Calculated properties

MnTi3O6 [C2/c] by r2SCAN+U => formation energy -2.96 eV per atom
tetragonal bismuth selenoiodide (BiSeI) [P4/nmm] by vdW-DF3-opt2 => formation energy -0.32 eV per atom [observed: BiSeI (Pnma): formation enthalpy -0.355 eV per atom (at 298 K, by electromotive force measurements)]